{"formula": "zinc telluride", "sg": "P4₂/mnm, tetragonal", "case": "+4.5% shear, axes [110] and [001]", "xc": "mTASK", "onset of strong absorption (10 per μm) [eV]": 3.515, "reflectance at 589 nm [%]": 19.64, "refractive index at 589 nm": 2.592, "extinction coefficient at 589 nm": 0.000, "refractive index at 193 nm": 2.402, "extinction coefficient at 193 nm": 1.620, "observed": "unstrained ZnTe (cubic, F-43m): refractive index 2.99 (at 633 nm)"}
{"formula": "CaGeTe₂", "sg": "Fd-3m, cubic", "xc": "HSE", "onset of strong absorption (10 per μm) [eV]": 2.356, "reflectance at 589 nm [%]": 39.29, "refractive index at 589 nm": 4.359, "extinction coefficient at 589 nm": 0.005, "refractive index at 193 nm": 0.533, "extinction coefficient at 193 nm": 1.836}
{"formula": "cadmium gallium telluride", "sg": "P-42m, tetragonal", "case": "in the unit cell of MgGa₂Te₄", "xc": "r²SCAN", "onset of strong absorption (10 per μm) [eV]": 2.167, "reflectance at 589 nm [%]": 31.08, "refractive index at 589 nm": 3.463, "extinction coefficient at 589 nm": 0.424, "refractive index at 193 nm": 1.445, "extinction coefficient at 193 nm": 2.292, "observed": "unstrained CdGa2Te4 (I-4): refractive index 3 (spectroscopic ellipsometry)"}
{"formula": "RaPtCl6", "sg": "R-3m", "case": "+0.75% biaxial strain in the (0001) plane", "xc": "r²SCAN", "onset of strong absorption (10 per μm) [eV]": 2.628, "reflectance at 589 nm [%]": 18.18, "refractive index at 589 nm": 2.485, "extinction coefficient at 589 nm": 0.050, "refractive index at 193 nm": 1.374, "extinction coefficient at 193 nm": 0.167}